DFT results

| crystal | space group | system | method | result | expt. |
|---|---|---|---|---|---|
| trigonal InAl2Sb3 | P3m1, no. 156 | - | LAK | mean electron mass 0.07 m_e | - |
| trigonal ScInN2 | P3m1, no. 156 | +3.6% biaxial strain in the (0001) plane | PBEsol | elastic Debye temperature 436.1 K | - |
| α-magnesium | - | +0.5% biaxial strain in the (0001) plane | EAM (force field) | energy relative to the unstrained cell 0.256 meV/atom; mean in-plane stress, positive in tension 0.350 GPa | - |
| orthorhombic W2IrPt | Pmm2, no. 25 | - | r2SCAN | bulk modulus 341 GPa | - |
| Ir2RhPt | P4mm | - | PET-MAD-S 1.6 (machine-learned potential) | bulk modulus 259 GPa | - |
| LiZnN | F-43m | at 5 GPa | r2SCAN | theoretical band gap 1.2 eV | LiZnN (F-43m) at ambient pressure: band gap = 1.91 eV (at an unstated temperature) |
| cubic InTe (indium monotelluride) | Fm-3m, no. 225 | -1% biaxial strain in the (111) plane | r2SCAN | resistivity from phonons at 300 K (in the basal plane) 23.84 μΩ cm; resistivity from phonons at 300 K (along c) 22.94 μΩ cm; electron-phonon coupling constant λ 0.774; electrons' mean free path at 300 K 5.475 nm | unstrained InTe (Fm-3m): electron–phonon coupling constant = 0.78 (polycrystal, by McMillan's formula, McMillan equation from Tc and calorimetric Debye temperature) |
| orthorhombic InAlPAs | Pmm2, no. 25 | -1.5% biaxial strain in the (001) plane | r2SCAN+D4 | theoretical smallest direct gap 1.659 eV | - |